Calculated properties

YIn3N4 (Pm-3m) by r²SCAN -> cell volume per atom 13.2 Å³/atom
AlBGa₃P₅ (R3m) by LDA -> cell volume per atom 18.1 Å³/atom
Mn2Fe3Co2 (Cm) by MEAM (force field) (remark: doubtful: this method may have relaxed the cell to another structure than the given one) -> cell volume per atom 11.7 Å³/atom
CoSi4O10 (P4/ncc) by r2SCAN+rVV10 -> cell volume per atom 12.8 Å³/atom
Al₅PdY (P4/mmm), -1% strain applied along the [100] axis by rVV10 -> cell volume per atom 18.5 Å³/atom
CdPbS₂ (P3m1) by PET-MAD-S 1.6 (machine-learned potential) -> cell volume per atom 29.9 Å³/atom
CrTa₂ (I4/mmm) by r²SCAN -> cell volume per atom 15.8 Å³/atom
HfZrNbSe6 (R3) by r2SCAN+D3(BJ) -> cell volume per atom 24.0 Å³/atom
BaCdLaSrTe₄ (Imma), Imma-type order, 100% pairs of dissimilar atoms by SevenNet-0 (machine-learned potential) -> cell volume per atom 36.4 Å³/atom
YAuCu4 (F-43m) by r²SCAN -> cell volume per atom 14.7 Å³/atom
Ge₄S₂Se₃Sn (R3̄m) by r²SCAN -> cell volume per atom 22.0 Å³/atom
CdMn3Se2Te2 (R3m), at 1.5 GPa by HSE (remark: not the ground state) -> cell volume per atom 29.3 Å³/atom
GeMn₂ (P6₃/mmc) by WC -> cell volume per atom 12.2 Å³/atom
As₂B₅N₃ (Cm), -2% biaxial strain parallel to (001) by GGA-PBEsol -> cell volume per atom 8.4 Å³/atom
tristrontium aluminate (Sr₃Al₂O₆) (I4/mmm), -1.2% biaxial strain parallel to (100) by SevenNet-0 (machine-learned potential) -> cell volume per atom 13.1 Å³/atom
Au₁₂FeIn₃ (P4/mmm) by r²SCAN -> cell volume per atom 18.0 Å³/atom
Fe2Pd3Pt3 (Fmmm) by GGA-PBEsol -> cell volume per atom 14.1 Å³/atom
AgAlBaH₆ (F4̄3m) by PET-MAD-S 1.6 (machine-learned potential) -> cell volume per atom 13.0 Å³/atom
AlGa₂PSe₃ (Cm) by GGA-PBEsol -> cell volume per atom 23.0 Å³/atom
Mg₂PbS₄Zn (P3m1) by GGA-PBEsol -> cell volume per atom 24.1 Å³/atom
Sn3Si2 (R-3m), -1% biaxial strain in the (0001) plane by GFN1-xTB (tight binding) -> cell volume per atom 28.4 Å³/atom
SnC2N2S2 (P-1) by r2SCAN+rVV10 -> cell volume per atom 19.3 Å³/atom [experimental value: volume 19.85 Å³/atom (diffraction)]
BaS₃Sr₂ (C2/c) by MACE-MPA-0 (machine-learned potential) -> cell volume per atom 29.9 Å³/atom
BaCu₂O₂ (I4₁/amd) by GGA-PBEsol -> cell volume per atom 16.0 Å³/atom [experimental value: volume 16.48 Å³/atom (diffraction)]
ZrS (P4/nmm), -2% uniaxial strain along [100] by vdW-DF3-opt1 -> cell volume per atom 17.5 Å³/atom [experimental value: unstrained ZrS (P4/nmm): volume 19.88 Å³/atom (diffraction)]
ZrRuFeSi (F-43m) by B1WC -> cell volume per atom 13.6 Å³/atom
germanium dioxide (GeO₂) (I4₁/amd) by optPBE-vdW -> cell volume per atom 10.9 Å³/atom [experimental value: GeO2 (P42/mnm): volume 9.23 Å³/atom (diffraction)]
NiZn2Cu5 (Pmmm) by r²SCAN -> cell volume per atom 11.8 Å³/atom
Mg2NiCu3 (R-3m) by r²SCAN -> cell volume per atom 13.7 Å³/atom
MgPdZnZr (F4̄3m) by GGA-PBEsol -> cell volume per atom 17.0 Å³/atom
NbO₄V (Pmc2₁) by HSEsol -> cell volume per atom 12.0 Å³/atom
Al₄CoLu (Cmcm) by GGA-PBEsol -> cell volume per atom 16.3 Å³/atom